Calculations on the (11-20) surface of ZrHgS2 in R-3m (7.2 Å film) with r2SCAN yield a theoretical Eg (direct) of 0.822 eV. Calculations on the (010) facet of La3PAs2 in Immm, #71 (12.1-Å-thick slab) with HSE06 yield a theoretical Eg (direct) of 0.145 eV. Calculations on the (110) facet of defect wurtzite HC2N3 (3.9-Å-thick slab) with r2SCAN yield a theoretical Eg (direct) of 2.984 eV. Calculations on the (010) facet of AlBi2ScO6 in P21/c, #14 (8.4-Å-thick slab) with PBEsol yield a theoretical Eg (direct) of 2.420 eV. With LDA, we obtain for the (100) facet of ordered Cd0.4Zn0.6Se in I-4m2, #119 (6.1-Å-thick slab) a theoretical Eg (direct) of 1.474 eV. Calculations on AuCuCs2Cl2Br4 in I4/mmm, #139 with r2SCAN yield a theoretical Eg (direct) of 0.585 eV. With r2SCAN+rVV10, we obtain for ThCs2I6 in P-3m1, #164 a theoretical Eg (direct) of 3.423 eV. Calculations on the (11-20) facet of ordered Cd0.25Zn0.75S in R3m, #160 (3.9-Å-thick slab) with HSE06 yield a theoretical Eg (direct) of 3.749 eV. Measurements on Cd0.25Zn0.75S (alloy, P63mc) find a band gap of 3.2 eV (film, optical absorption).